Computed values

HSE06, on the structure from r2SCAN, of the electrons alone, at long wavelengths gives BrClNa2O3 (Pm) a birefringence Δn calculated with HSE06 of 0.277 and an index of refraction calculated with HSE06 of 1.578. r2SCAN+rVV10 gives AlGeNa (P4/nmm) a mass per unit volume of 3.26 g cm⁻³, a crystal binding energy relative to isolated atoms of 3.23 eV atom⁻¹ and a density of states at the Fermi energy of 0.097 per eV per atom. anisotropic Eliashberg theory in PBEsol predicts that Th2Ag2TlPb (P3m1) has a superconducting transition temperature from anisotropic Eliashberg theory of 0.2 K. DFT (r2SCAN) gives Ca3HgN (Pm-3m) a formation enthalpy of -0.77 eV atom⁻¹. Boltzmann transport at a constant relaxation time (r2SCAN's bands fitted to HSE06's, with spin-orbit coupling) predicts that Te2TlY (R-3m) (temperature: 600, bands: hse06, doping: 20) has a constant-relaxation-time thermoelectric power for 10²⁰ holes/cm³ at 600 K of 63 uV/K, an inertial (conductivity) effective mass at 600 K with 10²⁰ holes/cm³ of 0.28 mₑ, a p-type Fermi surface complexity factor Nv*K* at 10²⁰ cm⁻³ and 600 K of 0.7, a maximum p-type power factor at 600 K (τ = 10 fs) of 4.7 μW/(cm K²), a maximum p-type power factor along the best axis at 600 K (τ = 10 fs) of 5.7 μW/(cm K²) and a p-type power factor anisotropy at 600 K (best-axis peak over worst-axis value at the same doping) of 1.4. DFT (r2SCAN) predicts that O4SZn (I-4) has a cell volume per atom of 14.9 A^3/atom. As measured, O4SZn (Pnma) has a volume of 11.55 Å³/atom (diffraction). r2SCAN, of the electrons alone, at long wavelengths gives Li3Lu(BO3)2 (P-3) a refr. index of 1.694 and a birefringence magnitude of 0.052. r2SCAN+rVV10 gives Cl6RaSe (R-3m) a mass per unit volume of 3.99 g cm⁻³, an E_hull (compound itself excluded from the hull) of 39 meV/atom and a crystal binding energy relative to isolated atoms of 2.91 eV atom⁻¹. DFT (PBEsol) predicts that tetragonal Ge2Lu2O7 (compare: structure) has a volume V from the PBE functional revised for solids (PBEsol) of 12.53 A^3/atom and a PBEsol formation energy of -2.641 eV atom⁻¹. When it is measured, the volume is 12.57 Å³/atom (diffraction). DFT (r2SCAN) predicts that CrMoP2 (P-6m2) has a net magnetic moment μ of 0.00 μB/atom. DFT (r2SCAN) predicts that AgBrF4 (C2/m) has an optical dielectric constant calculated with r2SCAN of 3.32. r2SCAN+U gives NiO3Ra (P63/mmc) a formation enthalpy of -1.82 eV atom⁻¹. DFT (r2SCAN) gives Cu4Ru5Ti6 (I4/mmm) a formation enthalpy of -0.56 eV atom⁻¹. DFT (r2SCAN) predicts that MgPPd (F-43m) has a net magnetic moment μ of 0.00 μB/atom. DFT (r2SCAN) gives Pd3Ti2 (Cmcm) a cell volume per atom of 15.4 A^3/atom. Experimentally, it has a volume of 15.33 Å³/atom (diffraction). DFT (r2SCAN) gives CrSi2 (I4/mmm) a mass per unit volume of 5.16 g cm⁻³, an E_hull (compound itself excluded from the hull) of -123 meV/atom, a crystal binding energy relative to isolated atoms of 4.54 eV atom⁻¹ and a density of states at the Fermi energy of 0.05 per eV per atom. Experimentally, CrSi2 (P6222) has a density of 5 g/cm³ (300 K). r2SCAN+rVV10 gives CuAlTe2 (I-42d) a mass per unit volume of 5.31 g cm⁻³, an E_hull (compound itself excluded from the hull) of -32 meV/atom and a crystal binding energy relative to isolated atoms of 3.62 eV atom⁻¹. When CuAlTe2 (I-42d) is measured, the density is 5.5 g/cm³ (chalcopyrite). r2SCAN+rVV10 predicts that K2AgAsCl6 (Fm-3m) has a mass per unit volume of 2.97 g cm⁻³, an E_hull (compound itself excluded from the hull) of 26 meV/atom and a crystal binding energy relative to isolated atoms of 2.99 eV atom⁻¹. DFT (r2SCAN) predicts that B4LuY (P6/mmm) has a net magnetic moment μ of 0.00 μB/atom. DFT (r2SCAN) predicts that AsGe3Ir2Y2 (Immm) has a cell volume per atom of 19.0 A^3/atom. DFT (r2SCAN) gives Li5Pt3Sb4 (P-43m) a net magnetic moment μ of 0.00 μB/atom. hybrid DFT (HSE06) predicts that monoclinic NiO4W has a theoretical band-gap energy of 3.74 eV. In experiments on it, the band gap is 3.0 eV (monoclinic wolframite, powder, 300 K, optical absorption). r2SCAN, of the electrons alone, at long wavelengths gives In2MgTe4 (I-42m) a birefringence magnitude of 0.051 and a refr. index of 2.780. r2SCAN+rVV10 gives Br2SW2 (Cmcm) a cell volume per atom of 23.2 A^3/atom. r2SCAN+rVV10 predicts that In6Pd6Pr (P6/mmm) (remark: 4f levels left out) has a theoretical band-gap energy of 0.00 eV. DFT (r2SCAN) gives F3GeK (Pnma) a formation enthalpy of -2.62 eV atom⁻¹. DFT (r2SCAN) gives Zn2(TeO3)Cl2 (Pccn) an ion-clamped dielectric constant of 3.39. r2SCAN+rVV10 gives HgIr2Te (P-6m2) a formation enthalpy of 0.28 eV atom⁻¹. DFT (r2SCAN) gives Bi2TeS2 (R3m) a cell volume per atom of 29.9 A^3/atom. hybrid DFT (HSE06) predicts that GeSe2Sr (Cc) has a theoretical minimum direct band gap of 2.10 eV. DFT (PBE) gives Cu2Zr (I4/mmm) a cell volume per atom of 15.6 A^3/atom. r2SCAN+rVV10 predicts that SnNb2O6 (R3m) has a formation enthalpy of -2.54 eV atom⁻¹.